When Cs3Au2Br (Immm) (at 3 GPa) is calculated with vdW-DF3-opt2 (remark: without LO-TO splitting), the maximum zone-center phonon frequency (no LO-TO splitting) is 124 cm^-1.
We ran DFT (PBEsol) on BiAlF6 (R-3) (at 12 GPa) (remark: without LO-TO splitting) and found that its maximum zone-center phonon frequency (no LO-TO splitting) is 620 cm^-1.
When Zn4Hg2Se4TeS (Cm) is calculated with DFT (PBEsol) (remark: without LO-TO splitting), the maximum zone-center phonon frequency (no LO-TO splitting) is 266 cm^-1.
When Cu2Sb-type manganese aluminum germanide (#129) (+1% biaxial strain in the (110) plane) is calculated with DFT (r2SCAN) (remark: without LO-TO splitting), the maximum zone-center phonon frequency (no LO-TO splitting) is 331 cm^-1.
We ran PET-MAD-S 1.6 (machine-learned potential) on Mg2La2Pd (I4/mmm) (+1.5% biaxial strain in the (001) plane) (remark: without LO-TO splitting) and found that its maximum zone-center phonon frequency (no LO-TO splitting) is 213 cm^-1.
When tetragonal CaAgCuSi2 (#119) (at 1.5 GPa) is calculated with hybrid DFT (HSE06) (remark: without LO-TO splitting), the maximum zone-center phonon frequency (no LO-TO splitting) is 453 cm^-1.
When CaMgVI6 (P312) (+2% biaxial strain in the (0001) plane) is calculated with r2SCAN+D3(BJ) (remark: without LO-TO splitting), the maximum zone-center phonon frequency (no LO-TO splitting) is 218 cm^-1.
When rhombohedral KNaSe6At2 (#146) is calculated with DFT (PBEsol) (remark: without LO-TO splitting), the maximum zone-center phonon frequency (no LO-TO splitting) is 252 cm^-1.
When orthorhombic K2Li2SnTe4 (#42) (+3.6% biaxial strain in the (001) plane) is calculated with DFT (PBEsol) (remark: without LO-TO splitting), the maximum zone-center phonon frequency (no LO-TO splitting) is 349 cm^-1.
When rhombohedral Ti4W (#166) is calculated with PET-OMat-S (machine-learned potential) (remark: without LO-TO splitting), the maximum zone-center phonon frequency (no LO-TO splitting) is 229 cm^-1.
We ran DFT (PBEsol) on cubic Ca2RuH6 (#225) (remark: without LO-TO splitting) and found that its maximum zone-center phonon frequency (no LO-TO splitting) is 1825 cm^-1.
When monoclinic TiNbSe4 (#10) is calculated with GFN1-xTB (tight binding) (remark: doubtful: it relaxed to a cell whose proportions differ from the given one's by over 8%; without LO-TO splitting), the maximum zone-center phonon frequency (no LO-TO splitting) is 290 cm^-1.
We ran DFT (r2SCAN) on SrMg2H6 (P-31m) (-2.25% biaxial strain in the (11-20) plane, other dimensions held) (remark: without LO-TO splitting) and found that its maximum zone-center phonon frequency (no LO-TO splitting) is 1399 cm^-1.
We ran hybrid DFT (HSE06) on cubic VPt (#221) (on the lattice of VRu) (remark: without LO-TO splitting) and found that its maximum zone-center phonon frequency (no LO-TO splitting) is 249 cm^-1.
When tetragonal strontium dicarbide (+2.4% biaxial strain in the (110) plane) is calculated with DFT (PBEsol) (remark: without LO-TO splitting), the maximum zone-center phonon frequency (no LO-TO splitting) is 1847 cm^-1. Experiment gives unstrained SrC2 (I4/mmm) a highest zone-centre phonon of 1850 cm⁻¹ (powder).
When trigonal Ta2Nb4C3N3 (#156) is calculated with MACE-MPA-0 (machine-learned potential) (remark: without LO-TO splitting), the maximum zone-center phonon frequency (no LO-TO splitting) is 645 cm^-1.
We ran rev-vdW-DF2 on tetragonal Hf2Ti2O (#123) (remark: without LO-TO splitting) and found that its maximum zone-center phonon frequency (no LO-TO splitting) is 487 cm^-1.
When orthorhombic CaAuAg (#44) is calculated with DFT (r2SCAN) (remark: without LO-TO splitting), the maximum zone-center phonon frequency (no LO-TO splitting) is 198 cm^-1.
When monoclinic Mg3Zn3S2Te3Se (#8) (+1% uniaxial strain along [010]) is calculated with DFT (PBEsol) (remark: without LO-TO splitting), the maximum zone-center phonon frequency (no LO-TO splitting) is 324 cm^-1.
We ran DFT (r2SCAN) on In3PAs2 (Cmc21) (remark: without LO-TO splitting) and found that its maximum zone-center phonon frequency (no LO-TO splitting) is 318 cm^-1.
When orthorhombic Zr4LiCu (#65) is calculated with DFT (PBEsol) (remark: without LO-TO splitting), the maximum zone-center phonon frequency (no LO-TO splitting) is 415 cm^-1.
When orthorhombic RhPtZnCd (#47) is calculated with PET-MAD-S 1.6 (machine-learned potential) (remark: without LO-TO splitting), the maximum zone-center phonon frequency (no LO-TO splitting) is 238 cm^-1.
We ran hybrid DFT (HSE06) on tetragonal YScIn2N4 (#99) (remark: without LO-TO splitting) and found that its maximum zone-center phonon frequency (no LO-TO splitting) is 637 cm^-1.
We ran B3LYP on tetragonal RbCl2F (#123) (remark: without LO-TO splitting) and found that its maximum zone-center phonon frequency (no LO-TO splitting) is 465 cm^-1.